Simulation summary

When C₆H₁₁N₃O₃ (space group P2₁) is calculated with r2SCAN+rVV10, the V/N is 8.9 A^3/atom. In the lab, it shows a volume of 9.46 Å³/atom (296 K, diffraction).
When K₄ZnPu₃O₁₂ (space group Im-3m) is calculated with r2SCAN+U, the magnitude of the Zn quadrupole coupling constant is 4.26 MHz and the highest-frequency Zn NQR line is 1.28 MHz.
When Sr₃RhAg (space group P2₁/c) is calculated with r²SCAN, the 4d-projected local density of states at the Fermi level per eV per strontium atom is 0.44, the 4d-projected local density of states at the Fermi level per eV per rhodium atom is 0.45 and the 4d-projected local density of states at the Fermi level per eV per silver atom is 0.017.
We ran r²SCAN on La₂Ir₄SnSi₃ (space group P-4m2) and found that its bare intraband plasma frequency ħω_p is 3.77 eV, its unscreened plasma energy (minimum over polarisation directions) is 2.27 eV, its ħω of the lowest plasmon is 16.30 eV, its fraction of incident sunlight absorbed by an opaque specimen is 46 %, its visible light transmission (VLT) through a 10 nm film is 29 % and its hyperbolic spectral bandwidth Δ(ħω) is 0.10 eV.
When La₂YP₂ (space group P4/mbm) is calculated with r2SCAN+rVV10 (remark: metallic, and in good metals electrons carry most of the heat), the Pugh ratio (K/G) is 1.75, the speed of longitudinal sound waves is 4.84 km s⁻¹, the transverse sound velocity is 2.76 km s⁻¹, the mean sound velocity v_m is 3.07 km s⁻¹, the Debye temperature is 311 K and the minimum phonon thermal conductivity is 0.67 W/m·K.
We ran r2SCAN+rVV10 on Ba₃SrBi₂S (space group Immm) and found that its sulfur 3p occupation number per atom is 5.5 and its occupied S 3p band center relative to the valence band maximum is -3.43 eV.
We ran r²SCAN on Ni6In2N (space group P4/mmm) and found that its volume-normalised absorption cross-section of a small spherical particle in water over 400–700 nm is 18 μm²/μm³ and its volume-normalised absorption cross-section of a small spherical particle in water over 700–1350 nm is 6.3 μm²/μm³.
We ran r²SCAN on monoclinic Li₃Sc₂(PO₄)₃ and found that its formation energy relative to the convex hull is 19 meV/atom, its cohesive energy (E_coh) is 5.77 eV atom⁻¹ and its mass density is 2.74 g/cc.
We ran r2SCAN+rVV10 on K₂Cu₂PaSe₄ (space group C2/m) and found that its m_h* along b is 35 m₀.
We ran r2SCAN+rVV10 on Ta₂RhTe₆ (space group C2/m) and found that its position of the reflectivity dip is 500 nm and its reflectivity at the dip is 36 %.
We ran r²SCAN on Ba3SrZn8 (space group P3m1) and found that its reflectivity at 450 nm is 57 %, its reflectivity at 550 nm is 58 %, its reflectivity at 633 nm is 57 % and its reflectivity at 650 nm is 57 %.
When CrCoP2 (space group Pmn21) is calculated with r²SCAN, the elastic constant C44 is 128 GPa, the elastic constant C55 is 95.0 GPa and the elastic constant C66 is 118 GPa.